* H2CaCdO2Cl2 in P3m1, no. 156, (1,1) superlattice: SevenNet-0 (machine-learned potential) Debye temperature from elastic constants 245.2 K
* Ga4PAsSb2 in Cm, no. 8: r2SCAN density of states within about 0.4 eV of the Fermi energy 0.034 states/eV per atom
* GaSe, sheet, two layers, turned 180°, Se over a hollow: LDA EA 4.10 eV
* tin ditelluride (SnTe2), ultrathin sheet, 2L, θ = 180°, Te atop Sn: r2SCAN+D3(BJ) computed band-gap energy 0.00 eV
* GaAlNAs in P3m1, no. 156: SevenNet-l3i5 (machine-learned potential) formation energy from the elements -0.25 eV per atom
* BaCaAl4Pb2Si2 in P3m1, 2 + 2 superlattice: PBE formation energy from the elements -0.14 eV per atom
* ordered HgTe0.5Se0.5 in P3m1, no. 156, (1,1) superlattice: Stillinger-Weber (force field) volume per atom 30.8 Å^3/atom
* CsCl-type cesium bromide: PET-OMat-S (machine-learned potential) formation energy from the elements -1.88 eV per atom; vs experiment: formation enthalpy -94.3 kcal/mol (CsCl type, 298 K)
* AgCuIn2Se2S2 in C2, 1 + 1 superlattice: PBE formation energy from the elements -0.44 eV per atom
* HfMoV2O8 in C222, 2 + 2 superlattice: PBEsol average bond length from Hf to its 6 closest atoms 2.051 Å
* α-titanium in P63/mmc, no. 194: PBE volume per atom 17.4 Å^3/atom; vs experiment: volume 17.64 Å³/atom (diffraction)
* In2PAs in P-4m2: PBEsol+D3(BJ) (remark: doubtful: the gap is so narrow that the bands may be inverted) effective mass of electrons 0.02 m_0
* V2TaTiC4 in P2/m, 1 + 1 superlattice: AM05 (remark: doubtful: it includes the strain energy of another functional's geometry) formation energy from the elements -0.63 eV per atom
* InGaSTe, sheet, two layers, turned 180°, S over a hollow: r2SCAN+D3(BJ)-ATM (remark: doubtful) ionisation energy 4.88 eV
* intermetallic MnFeCo in I4mm, no. 107: PBE (remark: doubtful) average bond length from Co to its 12 closest atoms 2.481 Å
* rubidium lanthanum zirconium oxide (RbLaZr2O6) in Amm2, no. 38: PBE orientationally averaged effective hole mass (harmonic average) 1.450 m_0
* Tl2TeCl6 in Fm-3m, no. 225: PBE effective mass of electrons 0.45 m_0
* Bi3N4, sheet, two layers, turned 180°, N over N: PBE density of states within about 0.2 eV of the Fermi energy 0.449 states/eV per atom
* manganese nickel silicide (MnNiSi) in P63/mmc, no. 194: RPBE (remark: doubtful: it includes the strain energy of another functional's geometry) formation energy from the elements -0.37 eV per atom
* NbPbSi2C2Sn2 in Pm, no. 6, (1,1) superlattice: PBEsol formation energy from the elements 0.26 eV per atom
* intermetallic TiFeSn in F-43m, no. 216: r2SCAN (remark: doubtful) magnetization M 0.52 Bohr magnetons per atom
* calcium aluminum lead silicide (CaAl2PbSi) in P3m1, no. 156: PBE+D3(BJ) density of states within about 0.4 eV of the Fermi energy 0.264 states/eV per atom
* PtSSe, ultrathin sheet, bilayer, 0° twist, S atop S: r2SCAN (remark: doubtful) EA 4.37 eV
* Mg2PI in R3m, no. 160: WC (remark: doubtful: it includes the strain energy of another functional's geometry) formation energy from the elements -0.67 eV per atom
* GeBi2Te4, sheet, two layers, parallel, Te over Bi: HSE06@PBE EA 4.02 eV
* SnPbSSe in P3m1, no. 156, (1,1) superlattice: PET-MAD-S 1.6 (machine-learned potential) formation energy from the elements -0.50 eV per atom
* PtPdSi in I-4m2: rSCAN formation energy from the elements -0.69 eV per atom
* WSSe, ultrathin sheet, bilayer, 180° twist, S above a hollow site: r2SCAN+rVV10 (remark: doubtful) ionisation energy 4.56 eV
* tantalum(IV) sulfide (TaS2), ultrathin sheet: r2SCAN+D3(BJ) work function 5.09 eV
* intermetallic LiAl3 in I4/mmm, no. 139: r2SCAN volume per atom 16.0 Å^3/atom
* Ru4Zn2SnGe in P4/mmm, 1 + 1 superlattice: PET-OMat-S (machine-learned potential) bulk modulus 178 GPa
* intermetallic Fe2CuNi in P4/mmm, no. 123: PBEsol (remark: doubtful: it includes the strain energy of another functional's geometry) formation energy from the elements 0.07 eV per atom